According to SevenNet-l3i5 (machine-learned potential), HfZnNa2O4 (C2/m) has an average volume per atom of 11.9 A^3/atom.
At the DFT-PBEsol level, SnPr2Ge2 (P4/mbm) shows an average volume per atom of 23.7 A^3/atom.
According to DFT-r2SCAN, InY3N4 (Pmmm) has an average volume per atom of 14.2 A^3/atom.
At the DFT-PBE level, ordered Ga0.8Al0.2As (Imm2) shows an average volume per atom of 23.9 A^3/atom.
According to DFT-PBEsol, Hf2InTlO6 (Amm2) has an average volume per atom of 19.5 A^3/atom.
At the PBE+D3(BJ) level, TiHfS2Se2 (P2/m) shows an average volume per atom of 21.2 A^3/atom.
At the PET-OMat-S (machine-learned potential) level, MoV3O8 (Immm) (remark: doubtful: it relaxed to a cell whose proportions differ from the given one's by over 8%) shows an average volume per atom of 10.7 A^3/atom.
According to PET-OMat-S (machine-learned potential), ZnHg2MgTe4 (I-4) has an average volume per atom of 34.3 A^3/atom.
According to DFT-PBE, ordered Hf0.5Ti0.5O2 (P21/m) has an average volume per atom of 11.8 A^3/atom.
According to DFT-PBEsol, TaIn2SbO8 (Cm) has an average volume per atom of 12.8 A^3/atom.
At the DFT-PBEsol level, TiSiN2O (Cc) shows an average volume per atom of 14.1 A^3/atom.
At the PBE+D3(BJ) level, indium monosulfide (InS) (R3m) shows an average volume per atom of 26.1 A^3/atom. In experiments on InS (Pnnm), the volume is 23.29 Å³/atom (diffraction).
At the AM05 level, AlBiLa2O6 (R-3) shows an average volume per atom of 13.8 A^3/atom.
At the DFT-PBEsol level, Pb4AuRh (I422) shows an average volume per atom of 23.3 A^3/atom.
At the MACE-MPA-0+D3(BJ) (machine-learned potential) level, Zr3Hf3N6S2O (Cm) shows an average volume per atom of 13.3 A^3/atom.
At the Stillinger-Weber (force field) level, zinc blende ZnS shows an average volume per atom of 19.7 A^3/atom. In the lab, ZnS (F-43m) shows a volume of 20.51 Å³/atom (diffraction).
According to EAM (force field), CuNi (P4/nmm) has an average volume per atom of 11.5 A^3/atom.
At the DFT-PBE level, TiGeSi (F222) shows an average volume per atom of 15.2 A^3/atom.
According to SevenNet-0 (machine-learned potential), Pd3TaTi2SiGe2 (Pm) has an average volume per atom of 15.7 A^3/atom.
According to r2SCAN+rVV10, Cu2Ag4GaSn (Amm2) has an average volume per atom of 16.1 A^3/atom.
At the DFT-PBEsol level, Ni5Ir2CoSi8 (Pm) shows an average volume per atom of 12.4 A^3/atom.
At the PBE+D3(BJ) level, SnSSe (P3m1) shows an average volume per atom of 24.0 A^3/atom.
At the DFT-PBE level, NiCoTe4 (P-3m1) shows an average volume per atom of 23.1 A^3/atom.
According to DFT-PBEsol, Ba2SrHf3O9 (Cmmm) has an average volume per atom of 14.1 A^3/atom.